First-principles data

DFT (LDA) run on Sn3O4 (space group P21/c), 2D sheet, layer count 2 finished: computed band gap = 2.07 eV; vs experimental value: Sn3O4 (P21/c): band gap = 2.61 eV (nanostructure, diffuse reflectance)
hybrid DFT (HSE06) run on Ti4Pt5Zn (space group P4/mmm) finished: computed band gap = 0.00 eV
TASK run on TaSnSe4 (space group C2/m), 2D sheet, 1-layer slab finished: computed band gap = 0.00 eV
hybrid DFT (HSE06) run on TiMo4 (space group R-3m), (0001)-oriented surface, 9.1 Å thin film finished: computed band gap = 0.00 eV
hybrid DFT (HSE06) run on Ba4ZrRu3O12 (space group R-3m) (remark: doubtful) finished: computed band gap = 0.96 eV
HSE12s run on HfTaC2 (space group P4/nmm), (100)-oriented surface, 8.0 Å thin film finished: computed band gap = 0.00 eV
hybrid DFT (HSE06) run on La2AsN (space group P4/mmm) finished: computed band gap = 0.00 eV
DFT (LDA) run on ordered In0.625Ga0.375Te0.25Se0.75 (space group Cm), 2D sheet, layer count 2 finished: computed band gap = 1.00 eV